Calculated properties

Formula & Space group & System & experiment & Functional & Remark & Result \\
\hline
TaW$_7$ & Im-3m, No. 229 & - & - & PBE & - & average DOS within approximately ±0.2 eV of the Fermi level 0.424 states/eV per atom \\
face-centered cubic lead & - & at 1 GPa & Pb (Fm-3m) at ambient pressure: bulk modulus 45.8 GPa (cast) & PET-OMAD-S (machine-learned potential) & - & compression modulus 44 GPa \\
GaP (gallium phosphide) & - & - & volume 20.24 Å³/atom (diffraction) & PET-OMAD-S (machine-learned potential) & - & volume 20.1 Å³ per atom \\
LaScO3 & P-6m2 & - & - & PBE & without LO-TO splitting & highest phonon wavenumber at q = 0 (without LO–TO splitting) 633 1/cm \\